Simulation summary

Formula; Symmetry; Theory; Remark; Result; experiment
HoNi4As2; P42/mnm; r2SCAN; metallic, and in good metals electrons carry most of the heat; "electronic contribution to the thermal conductivity at room temperature (Wiedemann–Franz law) 19 W/mK; B/G 2.34; longitudinal sound velocity 5.20 km/s; transverse sound velocity 2.71 km/s; average sound speed v_avg 3.04 km/s; θD 377 K; κph,min 1.0 W/mK"; -
ThAu2; P6/mmm; r2SCAN; metallic, and in good metals electrons carry most of the heat; "electronic contribution to the thermal conductivity at room temperature (Wiedemann–Franz law) 34 W/mK; B/G 3.29; longitudinal sound velocity 3.28 km/s; transverse sound velocity 1.52 km/s; average sound speed v_avg 1.72 km/s; θD 180 K; κph,min 0.44 W/mK"; -
Sc2RhZn3; R-3m; r2SCAN; metallic, and in good metals electrons carry most of the heat; "electronic contribution to the thermal conductivity at room temperature (Wiedemann–Franz law) 19 W/mK; B/G 2.18; longitudinal sound velocity 5.31 km/s; transverse sound velocity 2.83 km/s; average sound speed v_avg 3.17 km/s; θD 372 K; κph,min 0.95 W/mK"; -
NbAs; P-6m2; r2SCAN; metallic, and in good metals electrons carry most of the heat; "electronic contribution to the thermal conductivity at room temperature (Wiedemann–Franz law) 28 W/mK; B/G 1.62; longitudinal sound velocity 6.23 km/s; transverse sound velocity 3.63 km/s; average sound speed v_avg 4.02 km/s; θD 460 K; κph,min 1.1 W/mK"; NbAs (Weyl semimetal phase, I41md): Debye temperature 450 K (single crystal, calorimetric, thermal relaxation calorimetry)
PdCuSb2; P-3m1; r2SCAN; metallic, and in good metals electrons carry most of the heat; "electronic contribution to the thermal conductivity at room temperature (Wiedemann–Franz law) 56 W/mK; B/G 3.43; longitudinal sound velocity 4.00 km/s; transverse sound velocity 1.83 km/s; average sound speed v_avg 2.06 km/s; θD 226 K; κph,min 0.58 W/mK"; -
LaAg3Zn2; P6/mmm; r2SCAN; metallic, and in good metals electrons carry most of the heat; "electronic thermal conductivity at room temperature from the Wiedemann–Franz law (PBEsol) 27 W/mK; B/G 2.55; longitudinal sound velocity 3.94 km/s; transverse sound velocity 2.00 km/s; average sound speed v_avg 2.24 km/s; θD 246 K; κph,min 0.60 W/mK"; -
Nb2Ru6B; Fm-3m; r2SCAN; metallic, and in good metals electrons carry most of the heat; "electronic contribution to the thermal conductivity at room temperature (Wiedemann–Franz law) 40 W/mK; B/G 2.04; longitudinal sound velocity 6.66 km/s; transverse sound velocity 3.63 km/s; average sound speed v_avg 4.04 km/s; θD 503 K; κph,min 1.4 W/mK"; -
Ti4GaC2S; P-6m2; r2SCAN; metallic, and in good metals electrons carry most of the heat; "electronic contribution to the thermal conductivity at room temperature (Wiedemann–Franz law) 37 W/mK; B/G 1.26; longitudinal sound velocity 8.20 km/s; transverse sound velocity 5.09 km/s; average sound speed v_avg 5.61 km/s; θD 710 K; κph,min 1.8 W/mK"; -
MgZrRuRh; P4mm; r2SCAN; metallic, and in good metals electrons carry most of the heat; "electronic contribution to the thermal conductivity at room temperature (Wiedemann–Franz law) 91 W/mK; B/G 2.13; longitudinal sound velocity 5.48 km/s; transverse sound velocity 2.94 km/s; average sound speed v_avg 3.28 km/s; θD 387 K; κph,min 0.99 W/mK"; -
Sr2IrAuC; P4/mmm; r2SCAN; metallic, and in good metals electrons carry most of the heat; "electronic thermal conductivity at room temperature from the Wiedemann–Franz law (PBEsol) 50 W/mK; B/G 2.03; longitudinal sound velocity 3.85 km/s; transverse sound velocity 2.10 km/s; average sound speed v_avg 2.34 km/s; θD 245 K; κph,min 0.55 W/mK"; -
Ti2SnN; P63/mmc; r2SCAN; metallic, and in good metals electrons carry most of the heat; "electronic contribution to the thermal conductivity at room temperature (Wiedemann–Franz law) 26 W/mK; B/G 1.74; longitudinal sound velocity 6.16 km/s; transverse sound velocity 3.51 km/s; average sound speed v_avg 3.91 km/s; θD 477 K; κph,min 1.2 W/mK"; -
paolovite (Pd2Sn); -; r2SCAN; metallic, and in good metals electrons carry most of the heat; "electronic contribution to the thermal conductivity at room temperature (Wiedemann–Franz law) 38 W/mK; B/G 6.51; longitudinal sound velocity 3.98 km/s; transverse sound velocity 1.42 km/s; average sound speed v_avg 1.61 km/s; θD 187 K; κph,min 0.58 W/mK"; -
ErNiGa4; Cmcm; r2SCAN; metallic, and in good metals electrons carry most of the heat; "electronic contribution to the thermal conductivity at room temperature (Wiedemann–Franz law) 34 W/mK; B/G 1.91; longitudinal sound velocity 4.52 km/s; transverse sound velocity 2.51 km/s; average sound speed v_avg 2.79 km/s; θD 327 K; κph,min 0.82 W/mK"; -
Sr2MgAl7; P-4m2; r2SCAN; metallic, and in good metals electrons carry most of the heat; "electronic contribution to the thermal conductivity at room temperature (Wiedemann–Franz law) 43 W/mK; B/G 1.42; longitudinal sound velocity 6.12 km/s; transverse sound velocity 3.69 km/s; average sound speed v_avg 4.08 km/s; θD 428 K; κph,min 0.93 W/mK"; -
Y3Sc2Cu3; Immm; r2SCAN; metallic, and in good metals electrons carry most of the heat; "electronic contribution to the thermal conductivity at room temperature (Wiedemann–Franz law) 14 W/mK; B/G 1.85; longitudinal sound velocity 4.72 km/s; transverse sound velocity 2.64 km/s; average sound speed v_avg 2.94 km/s; θD 314 K; κph,min 0.71 W/mK"; -
SrHf2Pt2; I4/mmm; r2SCAN; metallic, and in good metals electrons carry most of the heat; "electronic contribution to the thermal conductivity at room temperature (Wiedemann–Franz law) 31 W/mK; B/G 2.45; longitudinal sound velocity 3.71 km/s; transverse sound velocity 1.91 km/s; average sound speed v_avg 2.14 km/s; θD 222 K; κph,min 0.51 W/mK"; -
MoPd4; I4/m; r2SCAN; metallic, and in good metals electrons carry most of the heat; "electronic contribution to the thermal conductivity at room temperature (Wiedemann–Franz law) 29 W/mK; B/G 2.62; longitudinal sound velocity 5.31 km/s; transverse sound velocity 2.67 km/s; average sound speed v_avg 2.99 km/s; θD 363 K; κph,min 0.98 W/mK"; -
TiSi; Cmcm; r2SCAN; metallic, and in good metals electrons carry most of the heat; "electronic contribution to the thermal conductivity at room temperature (Wiedemann–Franz law) 43 W/mK; B/G 1.57; longitudinal sound velocity 8.18 km/s; transverse sound velocity 4.80 km/s; average sound speed v_avg 5.32 km/s; θD 646 K; κph,min 1.6 W/mK"; -
Zr2AlC; R-3m; r2SCAN; metallic, and in good metals electrons carry most of the heat; "electronic contribution to the thermal conductivity at room temperature (Wiedemann–Franz law) 30 W/mK; B/G 1.48; longitudinal sound velocity 6.74 km/s; transverse sound velocity 4.02 km/s; average sound speed v_avg 4.45 km/s; θD 512 K; κph,min 1.2 W/mK"; -